First-principles data

PET-OMat-S (machine-learned potential) gives orthorhombic In$_2$AgBaGe in Imm2, No. 44 (remark: without LO-TO splitting) a top optical phonon of 158 cm⁻¹. GGA-PBEsol gives monoclinic Ba$_2$N$_2$F in C2/c, No. 15 (+2% (001) biaxial strain) (remark: without LO-TO splitting) a top optical phonon of 1320 cm⁻¹. When CdS (F-43m) is measured, the highest zone-centre phonon is 246 cm⁻¹ (film, 4.1 nm, 100 K, in situ resonant Raman). HISS predicts that rock-salt cadmium sulfide in Fm$\bar{3}$m, No. 225 (-1% (110) biaxial strain) (remark: without LO-TO splitting) has a top optical phonon of 150 cm⁻¹. GGA-PBEsol gives orthorhombic MgRb$_2$CsBr$_5$ in Immm, No. 71 (-1.5% (100) biaxial strain) (remark: without LO-TO splitting) a top optical phonon of 231 cm⁻¹. r2SCAN+D3(BJ) gives triclinic TlHSe in P$\bar{1}$, No. 2 (remark: without LO-TO splitting) a top optical phonon of 4345 cm⁻¹. GGA-PBEsol gives monoclinic HgZn$_5$O$_6$ in C2/m, No. 12 (remark: without LO-TO splitting) a top optical phonon of 498 cm⁻¹. r²SCAN predicts that KInC2O6 in R-3 (+1.6% biaxial strain in the (0001) plane, other dimensions held) (remark: without LO-TO splitting) has a top optical phonon of 1400 cm⁻¹. As measured, MgAl2O4 (cubic spinel, Fd-3m) has a highest zone-centre phonon of 782 cm⁻¹ (single crystal, Raman spectroscopy). GGA-PBEsol gives MgAl2O4 in Imma (remark: without LO-TO splitting) a top optical phonon of 749 cm⁻¹. HSE predicts that trigonal AlB$_2$P$_2$Sb in P3m1, No. 156 (remark: without LO-TO splitting) has a top optical phonon of 723 cm⁻¹. PET-MAD-S 1.6 (machine-learned potential) predicts that zinc-blende BeS in F-43m (remark: without LO-TO splitting) has a top optical phonon of 569 cm⁻¹. r2SCAN+rVV10 gives trigonal CrMo$_2$S$_2$Se$_4$ in P3m1, No. 156 (-3% (0001) biaxial strain) (remark: not the ground state; doubtful; without LO-TO splitting) a top optical phonon of 497 cm⁻¹. HSE gives trigonal Nb$_5$TaS$_6$ in P$\bar{3}$1m, No. 162 (+2% (0001) biaxial strain) (remark: without LO-TO splitting) a top optical phonon of 385 cm⁻¹.